First-principles data

| compound | space group | system | method | remark | result | experiment |
|---|---|---|---|---|---|---|
| CuAu-I ordered Ga0.5In0.5As | - | at 1.5 GPa | r2SCAN | - | theoretical bandgap 0.44 eV | Ga0.5In0.5As (alloy): band gap = 0.8 eV (polycrystal, 100 K, direct, n = 5e16 to 2.5e18 cm-3, photoconductivity) |
| CoNiB | Fmmm, no. 69 | -2.4% biaxial strain in the (100) plane | PBEsol | - | longest center-to-vertex distance in the Ni coordination polyhedron 2.667 Å; ε_⊥ (normal to the (100) plane) 2.209 % | - |
| ordered ZnS0.8Se0.2 | R3m, no. 160 | - | Stillinger-Weber (force field) | - | B_0 83 GPa | - |
| NaInH4 | R-3m, no. 166 | - | PBEsol+D3(BJ) | - | volume per atom 10.6 Å³/atom | - |
| HgInGaTe4 | I-4, no. 82 | +0.75% biaxial strain in the (001) plane | LDA | - | effective mass of electrons 0.06 m₀ | - |
| Li8WO6 | R-3 | - | PBE | doubtful | electronic density of states near the Fermi level (within about 0.4 eV) 0.456 states/eV per atom | - |
| CsCl-type NiSi | - | - | vdW-DF2 | - | electronic density of states near the Fermi level (within about 0.2 eV) 0.420 states/eV per atom; avg. Fermi velocity v_F 6.366 10⁵ m/s; energy relative to the P213 phase 124.9 meV atom⁻¹ | - |
| ordered W0.5Mo0.5O3 | P4mm, no. 99 | -2.4% biaxial strain in the (001) plane, other dimensions held | PBEsol | doubtful | d_min(Mo–first shell) 1.710 Å | - |
| BaSrPb2O6 | P4/mmm | - | SevenNet-l3i5 (machine-learned potential) | - | Hill-averaged shear modulus G_H 56.32 GPa; VRH Young's modulus 143.7 GPa; elastic stiffness c11 204.0 GPa; elastic stiffness c12 59.13 GPa; elastic stiffness c13 57.01 GPa; elastic stiffness c33 205.5 GPa | - |
| fluorite-type NiSi2 | - | -0.8% uniaxial strain along [001] | PET-OMAD-S (machine-learned potential) | - | volume per atom 13.1 Å³/atom | unstrained NiSi2 (Fm-3m): volume = 13.17 Å³/atom (diffraction) |
| Sr3MgNb2O9 | P-3m1 | -0.5% uniaxial strain along [11-20] | RPBE | doubtful: it includes the strain energy of another functional's geometry | energy relative to the unstrained structure 1.472 meV atom⁻¹ | - |
| Pb2CoZnS4 | P4/mmm, no. 123 | - | r2SCAN | doubtful: it includes the strain energy of another functional's geometry | formation energy from the elements -0.36 eV atom⁻¹ | - |
| cubic CsPbBr3 | - | at 1 GPa | GW (G0W0@PBE) | - | theoretical bandgap 2.50 eV | - |
| IrCu2 | P-3m1 | -4.5% biaxial strain in the (0001) plane | PBE | - | volume per atom 12.3 Å³/atom | - |
| wurtzite ZnSe | - | +1.5% biaxial strain in the (0001) plane | PET-MAD-S 1.6 (machine-learned potential) | - | volume per atom 23.3 Å³/atom | unstrained ZnSe (P63mc): volume = 22.39 Å³/atom (diffraction) |
| AlGa2N3 | Fmm2, no. 42 | - | rVV10 | doubtful: it relaxed to a cell whose proportions differ from the given one's by over 8% | effective mass of electrons 0.20 m₀ | - |